rev-vdW-DF2 gives MgSnO2 [P4mm] an enthalpy of formation of -1.96 eV/atom. SevenNet-0 (machine-learned potential) predicts that O₆Pb₂RuTi [Pmm2, #25] has an atomic volume of 12.8 Å³/atom. r²SCAN predicts that Ga₂PSb [P-4m2, #115] (P-4m2-ordered, unlike-pair fraction 50%) has a calculated density of 4.995 g/cm^3, a mean nearest-neighbour distance of 2.477 Å, a length of lattice vector a of 4.095 Å and a lattice parameter c of 23.17 Å. GGA-PBE predicts that AlAs₂Ga₂P [Imm2, #44] (remark: doubtful) has a static relative permittivity of 13.7. PET-OMAD-S (machine-learned potential) predicts that cubic F₂Pb has an atomic volume of 17.1 Å³/atom. As measured, it has a volume of 18.02 Å³/atom (diffraction). GGA-PBE predicts that baddeleyite-type NNbO [P2₁/c, #14] has a calculated Eg of 1.61 eV. In experiments on NNbO (P21/c), the band gap is 2.1 eV (film). r²SCAN predicts that YLaCl6 [P-6] (+1% biaxial strain in the (0001) plane) has a length of lattice vector a of 7.538 Å, a lattice parameter c of 4.162 Å, a calculated density of 3.572 g/cm^3, a mean nearest-neighbour distance of 2.865 Å, a shortest Cl–X distance (X in the first shell) of 2.822 Å and a first-shell Cl bond distance (max.) of 3.465 Å. HSE06@PBE gives an atomically thin sheet of Mo₂S₃Se (uniaxial strain of +2.4% parallel to the shortest primitive vector) a calculated direct band gap of 2.180 eV. WC predicts that InGa2AlO6 [R3] (-1% biaxial strain in the (0001) plane) has a me* of 0.25 m_0. GGA-PBEsol gives AlAsCr₂ [P2₁, #4] (under biaxial strain of +3% in the (100) plane) a first-shell Al bond distance (max.) of 3.124 Å and a strain perpendicular to the (100) plane of -2.036 %. GW (G₀W₀@PBE) gives argutite (GeO₂) (under biaxial strain of +2.4% in the (001) plane) a calculated direct band gap of 3.376 eV. As measured, unstrained GeO2 (rutile, P42/mnm) has a band gap of 4.68 eV. PET-OMat-S (machine-learned potential) gives FO₇Ta₃ [Cmmm, #65] an atomic volume of 12.4 Å³/atom. optB88-vdW predicts that FeSe [P4/nmm, #129] (-1.5% uniaxial deformation along [110]) (remark: doubtful) has a near-Fermi-level density of states (DOS, window half-width ≈ 0.2 eV) of 0.818 states/eV per atom, an average Fermi velocity of 2.273 10⁵ m/s and a σ_uniaxial (tensile > 0) of -2.225 GPa. PBE+U gives CuO₇Rb₂V₂ [Cc, #9] an enthalpy of formation of -2.14 eV/atom. MACE-MPA-0+D3(BJ) (machine-learned potential) predicts that Mn₂SeTe [C222, #21] (+2% strain along the [001] axis, no transverse cell relaxation) (remark: doubtful) has an E_strained − E_unstrained of 1.933 meV atom⁻¹ and a σ_uniaxial (tensile > 0) of 1.096 GPa. GGA-PBEsol predicts that Hf₃O₈Zr [P-42m, #111] (under biaxial strain of -3.6% in the (001) plane) has a lowest Γ-point phonon frequency excluding acoustic modes (imaginary reported as negative) of 90.36 cm-1. HSE06@PBE gives AlInSeTe [P3m1, #156] a calculated Eg of 1.03 eV. GGA-PBE gives Co₃Fe [Cmmm, #65] (+2.25% strain along the [001] axis, no transverse cell relaxation) a near-Fermi-level density of states (DOS, window half-width ≈ 0.2 eV) of 1.016 states/eV per atom, an average Fermi velocity of 3.080 10⁵ m/s, a spin polarization near the Fermi level of -69.40 % and a maximum atom-resolved spin moment of 2.541 μ_B. PBEsol0 predicts that AuNaSe [P4/nmm, #129] (remark: doubtful: the run may have ended in a false, metastable or unconverged electronic or spin state) has a calculated direct band gap of 0.631 eV. MACE-MPA-0 (machine-learned potential) gives Hf₂O₈VZr [C2/m, #12] an atomic volume of 10.7 Å³/atom. TPSS gives an atomically thin sheet of OPb (in-plane εxx = εyy = +0.5%) a VBM depth below vacuum of 4.51 eV. optB88-vdW gives Hf₂N₅Zr₃ [C2/m, #12] (remark: doubtful: it includes the strain energy of another functional's geometry) an enthalpy of formation of -2.05 eV/atom. GGA-PBE gives GeO₆Ti₂ [C222, #21] a length of lattice vector a of 5.703 Å, a b-axis length of 9.759 Å, a lattice parameter c of 6.221 Å, a calculated density of 2.536 g/cm^3 and a mean nearest-neighbour distance of 1.784 Å. r²SCAN gives MoSi2-type CuHf₂ [I4/mmm, #139] (under biaxial strain of +1.6% in the (001) plane) a strain perpendicular to the (001) plane of -1.697 %. GGA-PBEsol predicts that InNiSb₂ [P-4m2, #115] has a θD from elastic constants of 121.5 K. revPBE gives Ga [Cmce, #64] an atomic volume of 21.1 Å³/atom. Experimentally, Ga (Cmce) has a volume of 19.59 Å³/atom (diffraction). GGA-PBEsol predicts that CsI₂K [P-3m1, #164] has an enthalpy of formation of -1.68 eV/atom. HSE06@PBE gives GaInS₂ [R3m, #160] a calculated direct band gap of 1.716 eV. GGA-PBEsol gives O₈Ti₃Zr [P2/m, #10] (-3% (010) biaxial strain, out-of-plane dimension fixed) an E_strained − E_unstrained of 31.60 meV atom⁻¹ and a mean in-plane stress σ∥ (positive = tensile) of -16.50 GPa. LDA gives O₄TiW [Cmmm, #65] (+2.25% strain along the [001] axis, no transverse cell relaxation) a mean nearest-neighbour distance of 1.966 Å, a shortest W–X distance (X in the first shell) of 1.950 Å and a first-shell W bond distance (max.) of 2.010 Å. PET-OMat-S (machine-learned potential) predicts that LuSmTe₂ [R-3m, #166] has a GH of 22.26 GPa, a Hill Young's modulus EH of 59.54 GPa, an elastic constant C11 of 88.77 GPa, an elastic constant C12 of 36.45 GPa, an elastic constant C13 of 56.35 GPa and an elastic constant C33 of 74.49 GPa. GGA-PBEsol gives Cd₂IP [R3m, #160] a lowest Γ-point phonon frequency excluding acoustic modes (imaginary reported as negative) of 33.59 cm-1.